Simulation summary

Na2MnI5Br [I4mm] by r2SCAN => maximum local spin moment 3.611 Bohr magnetons
InGa4P2Bi3 [#119] by PBEsol => cell volume per atom 27.8 A^3/atom
SnGeSe4 [Cmmm] by LDA => cell volume per atom 24.8 A^3/atom
AgCuZnSiS4 [#82] by PBEsol (remark: doubtful) => ⟨ε_∞⟩ 7.493, isotropically averaged refractive index n(λ → ∞) 2.737
Mo2W2Se7S [Cm], -1.5% uniaxial strain along [001], other dimensions held by HSE06+D3(BJ) => theoretical lowest direct bandgap 1.585 eV
211 MAX phase V2AlC, (10-10) biaxial strain, ε = -1.5% by vdW-DF-cx => density of states N(E) averaged over approximately E_F ± 0.2 eV 0.547 states/eV per atom, strain energy 6.956 meV/atom, direction-averaged in-plane stress σ_ip (positive for tension) -6.269 GPa
LaPdSi [#109], uniaxially strained by +0.75% along [110] by r2SCAN => avg. transverse strain ε_T -0.247 %
ZnCd2Se3 [Cc] by HSE06 => theoretical VBM–CBM gap 1.75 eV; vs expt.: ZnCd2Se3 (alloy, P63mc): band gap 1.99 eV (295 K, photoluminescence)
Sc2IrNi3 [R-3m] by LDA (VWN) => density of states N(E) averaged over approximately E_F ± 0.2 eV 0.957 states/eV per atom
Ni2CuSn [#139] by LDA => density of states N(E) averaged over approximately E_F ± 0.2 eV 0.544 states/eV per atom, mean carrier speed at the Fermi energy 5.268 10⁵ m/s
Ti2Nb2CN3 [P4mm] by BLYP => theoretical VBM–CBM gap 0.00 eV
Pt3Rh [Pm-3m] by r²SCAN+SOC => cell volume per atom 14.9 A^3/atom
ordered Cs0.25Rb0.75Br2 [#8] by PET-OMat-S+D3(BJ) (machine-learned potential) => bulk modulus 11 GPa
SnGeSi4 [P3m1], at 2 GPa by r2SCAN => volumetric change -2.366 %
Pb5Se7 [C2/m], on the lattice of Sn5Se7 by LDA => theoretical VBM–CBM gap 0.00 eV
thortveitite (Sc2Si2O7), +1% strain along the [001] axis, no transverse cell relaxation by B1WC => theoretical lowest direct bandgap 6.254 eV
HfTeSe [#12] by PBEsol (remark: doubtful: it includes the strain energy of another functional's geometry) => formation energy from the elements -1.06 eV/atom
MgRhGa [P-62m] by LDA => density of states N(E) averaged over approximately E_F ± 0.2 eV 0.372 states/eV per atom
ordered Ga0.875Al0.125 [#225] by PET-MAD-S 1.6 (machine-learned potential) (remark: without LO-TO splitting) => highest phonon wavenumber at q = 0 (without LO–TO splitting) 188 cm-1
AgCuF6 [#148] by r2SCAN => lowest zone-centre optic mode frequency (negative when imaginary) 132.7 cm-1
SnHgS2 [P-3m1] by PBEsol0 => theoretical VBM–CBM gap 1.29 eV
ordered Al0.75In0.25Se [#221], uniaxially strained by -0.8% along [110] by HSE06 => lowest zone-centre optic mode frequency (negative when imaginary) 55.01 cm-1
In3GaSb2As2 [P3m1] by r2SCAN (remark: without LO-TO splitting) => highest phonon wavenumber at q = 0 (without LO–TO splitting) 239 cm-1
MnIn [#191] by HSE06 (remark: without LO-TO splitting) => highest phonon wavenumber at q = 0 (without LO–TO splitting) 231 cm-1